Computed values

Task: estimate the LDA result for gamma-titanium monoaluminide in #123.
Answer: volume 15.4 Å³ per atom

Task: estimate the LDA result for monoclinic Sn3GeSe4 in #6.
Answer: volume 24.7 Å³ per atom

Task: estimate the r²SCAN result for cubic InYScAl in #216.
Answer: volume 22.9 Å³ per atom

Q: What does vdW-DF2 give for 2H-stannic sulfide ([11-20] axis strained uniaxially by +0.8%)?
A: The volume is 26.0 Å³ per atom.

Task: estimate the SevenNet-0 (machine-learned potential) result for FeCr2S4 in C2/m (-1.6% biaxial strain in the (001) plane).
Answer: volume 13.5 Å³ per atom
In the lab, unstrained FeCr2S4 (Fd-3m) shows a volume of 17.85 Å³/atom (diffraction).

Q: What does SevenNet-l3i5 (machine-learned potential) give for orthorhombic SrAuAs in #63?
A: The volume is 25.6 Å³ per atom.

Q: What does SevenNet-l3i5 (machine-learned potential) give for orthorhombic Cs2Mn4Se3S in #38 (remark: not the ground state; doubtful: it relaxed to a cell whose proportions differ from the given one's by over 8%)?
A: The volume is 24.7 Å³ per atom.

Task: estimate the PBE0+SOC result for SrWS4 in I41/a.
Answer: volume 26.6 Å³ per atom

Task: estimate the LDA result for orthorhombic GaAlN2 in #59 (at 2 gigapascals).
Answer: volume 8.7 Å³ per atom

Q: What does r2SCAN+D3(BJ) give for rhombohedral CaSc2ZrO6 in #146 (at 2.5 gigapascals)?
A: The volume is 12.2 Å³ per atom.

Q: What does HISS give for orthorhombic dicalcium stannate in #55?
A: The volume is 12.8 Å³ per atom.
Measurements on it find a volume of 13.02 Å³/atom (diffraction).

Task: estimate the PBEsol result for wurtzite gallium(III) antimonide.
Answer: volume 28.5 Å³ per atom

Task: estimate the PET-OMAD-S (machine-learned potential) result for MgSnO3 in R3c.
Answer: volume 11.2 Å³ per atom

Q: What does r²SCAN give for orthorhombic Ba4Mg2PdAuSn4 in #44?
A: The volume is 33.4 Å³ per atom.

Task: estimate the PET-OMAD-S (machine-learned potential) result for rhombohedral Ga2Al3N5 in #160 (at 2 gigapascals).
Answer: volume 10.7 Å³ per atom

Task: estimate the PBEsol result for tetragonal CaSc2Ni3 in #123.
Answer: volume 16.5 Å³ per atom

Q: What does LDA give for orthorhombic SnPbSi2O8 in #35?
A: The volume is 10.2 Å³ per atom.

Task: estimate the SCAN result for rock salt magnesium selenide.
Answer: volume 20.3 Å³ per atom

Q: What does PET-OMat-S (machine-learned potential) give for orthorhombic Ba2Cu in #38?
A: The volume is 43.8 Å³ per atom.

Q: What does MACE-MPA-0 (machine-learned potential) give for orthorhombic TaAgAl in #74?
A: The volume is 16.4 Å³ per atom.

Q: What does PBEsol give for tetragonal CaZn2GaSi in #107?
A: The volume is 17.8 Å³ per atom.

Q: What does HSE06 give for Ag2InGaSeTe3 in P1?
A: The volume is 31.0 Å³ per atom.

Task: estimate the r2SCAN+D3(BJ)-ATM+SOC result for trigonal MgTiCu2Ga2 in #164.
Answer: volume 14.9 Å³ per atom

Task: estimate the PBEsol+U result for hexagonal CeNiAs in #194.
Answer: volume 18.5 Å³ per atom